{"compound": "trigonal LiTlTiF6", "space_group": "P312, #149", "system": "(0001) plane strained biaxially by -1.5%", "method": "SevenNet-0 (machine-learned potential)", "volume [Å^3/atom]": 16.6}
{"compound": "tetragonal Lu5Se4P", "space_group": "I4/mmm, #139", "method": "DFT-r2SCAN", "volume [Å^3/atom]": 21.9}
{"compound": "C4H8Cl2N8Zn", "space_group": "P21/c", "system": "at 3 GPa", "method": "PET-OMat-S+D3(BJ) (machine-learned potential)", "volume [Å^3/atom]": 10.1, "experiment": "C4H8Cl2N8Zn (P21/c) at ambient pressure: volume = 12.12 Å³/atom (293 K, diffraction)"}
{"compound": "rhombohedral Cu3Bi", "space_group": "R-3m, #166", "method": "PET-OMAD-S (machine-learned potential)", "volume [Å^3/atom]": 15.4}
{"compound": "monoclinic Ca2GaTe4", "space_group": "P21/m, #11", "method": "DFT-r2SCAN", "volume [Å^3/atom]": 31.3}
{"compound": "tetragonal BaCoO2H", "space_group": "P4/mmm, #123", "method": "DFT-r2SCAN", "remark": "doubtful", "volume [Å^3/atom]": 11.9}
{"compound": "trigonal Ta2TiSiC4", "space_group": "P3m1, #156", "system": "(10-10) plane strained biaxially by +1%", "method": "DFT-PBEsol", "volume [Å^3/atom]": 12.8}
{"compound": "theta-Al2Cu", "space_group": "I4/mcm", "method": "DFT-HSE06", "volume [Å^3/atom]": 14.8, "experiment": "volume = 14.96 Å³/atom (diffraction)"}
{"compound": "monoclinic InAl7As7Bi", "space_group": "Cm, #8", "method": "PET-OMat-S (machine-learned potential)", "volume [Å^3/atom]": 25.3}
{"compound": "monoclinic BaSi4O9", "space_group": "C2, #5", "method": "SCAN+rVV10", "volume [Å^3/atom]": 11.3}
{"compound": "Zr2PbC", "space_group": "P63/mmc", "method": "BEEF-vdW", "volume [Å^3/atom]": 19.0}
{"compound": "SC16 gallium(III) arsenide", "space_group": "Pa-3, #205", "system": "-3% strain applied along the [111] axis", "method": "Tersoff (force field)", "volume [Å^3/atom]": 20.2, "experiment": "unstrained GaAs (F-43m): volume = 22.59 Å³/atom (diffraction)"}
{"compound": "monoclinic BaV3O8", "space_group": "C2/m, #12", "system": "(001) plane strained biaxially by +2%", "method": "PET-OMat-S (machine-learned potential)", "volume [Å^3/atom]": 16.4}
{"compound": "tetragonal Sr4MgZn3", "space_group": "I4/mmm, #139", "method": "DFT-r2SCAN", "volume [Å^3/atom]": 30.9}
{"compound": "SrPdCu4", "space_group": "P-6m2", "method": "DFT-PBEsol", "volume [Å^3/atom]": 15.8}
{"compound": "CSi2", "space_group": "P3m1", "method": "DFT-PBEsol", "volume [Å^3/atom]": 12.8}
{"compound": "tetragonal MgZnSiAl2", "space_group": "I4mm, #107", "method": "DFT-PBEsol", "volume [Å^3/atom]": 17.6}
{"compound": "trigonal Na2LiCoH6", "space_group": "P-3m1, #164", "method": "DFT-HSE06", "volume [Å^3/atom]": 10.5}
{"compound": "trigonal WMoCo8Al2", "space_group": "P3m1, #156", "method": "DFT-PBEsol", "volume [Å^3/atom]": 11.5}
{"compound": "tetragonal HfSiSe (hafnium silicon selenide)", "space_group": "P4/nmm, #129", "system": "(100) plane strained biaxially by -1%", "method": "PET-OMat-S (machine-learned potential)", "volume [Å^3/atom]": 18.2, "experiment": "unstrained HfSiSe (P4/nmm): volume = 18.27 Å³/atom (diffraction)"}
{"compound": "trigonal Ag3LaAs2", "space_group": "P-3m1, #164", "method": "PET-MAD-S 1.6 (machine-learned potential)", "volume [Å^3/atom]": 21.1}
{"compound": "tetragonal CoOF (cobalt oxyfluoride)", "space_group": "P41212, #92", "system": "parallel magnetic moments", "method": "DFT (LDA)", "remark": "doubtful", "volume [Å^3/atom]": 9.0}
{"compound": "Pd (palladium)", "method": "EAM (force field)", "volume [Å^3/atom]": 14.7, "experiment": "volume = 14.71 Å³/atom (diffraction)"}
{"compound": "monoclinic Hf2S2SeTe", "space_group": "Cm, #8", "system": "Cm ordering, 30% unlike pairs", "method": "r2SCAN+rVV10", "volume [Å^3/atom]": 25.5}